Q: What does PET-OMAD-S+D3(BJ) (machine-learned potential) give for trigonal ordered In0.75Ga0.25Se0.5S0.5 in #156 (-4.5% biaxial strain parallel to (0001))?
A: The atomic volume is 23.4 Å^3/atom.

Q: What does PBE give for tetragonal ordered W0.5Mo0.5O3 in #129 (+1% biaxial strain parallel to (001))?
A: The atomic volume is 14.6 Å^3/atom.

Q: What does PBEsol+U give for tetragonal WTiO4 in #119 (+2% biaxial strain parallel to (001))?
A: The atomic volume is 11.4 Å^3/atom.

Task: estimate the PBEsol result for rhombohedral CuBiSe2 in #166.
Answer: atomic volume 21.5 Å^3/atom

Task: estimate the r2SCAN result for ScCu2InO4 in C2/m (-1.5% uniaxial strain along [001]).
Answer: atomic volume 13.2 Å^3/atom

Q: What does GFN1-xTB (tight binding) give for CdPb3Te4 in Pm-3m (+1.6% biaxial strain in the (001) plane)?
A: The atomic volume is 30.8 Å^3/atom.

Task: estimate the PBEsol result for orthorhombic TiNbO4 in #65 (under uniaxial strain of -1.5% in the [100] direction).
Answer: atomic volume 10.9 Å^3/atom

Task: estimate the MACE-MPA-0 (machine-learned potential) result for orthorhombic CoAgSi2 in #31.
Answer: atomic volume 14.1 Å^3/atom

Task: estimate the PET-OMAD-S (machine-learned potential) result for ZrNi in Pnma.
Answer: atomic volume 16.1 Å^3/atom
Experiment gives ZrNi (Cmcm) a volume of 16.65 Å³/atom (diffraction).

Q: What does MACE-MPA-0 (machine-learned potential) give for trigonal Li6CdIn5 in #156 (-0.8% biaxial strain parallel to (0001))?
A: The atomic volume is 19.6 Å^3/atom.

Task: estimate the PBE result for hexagonal TbV6In4Ge2 in #191.
Answer: atomic volume 17.8 Å^3/atom

Task: estimate the LDA result for monoclinic TiPt7Si5Ge3 in #6 (under uniaxial strain of +1.5% in the [100] direction).
Answer: atomic volume 15.3 Å^3/atom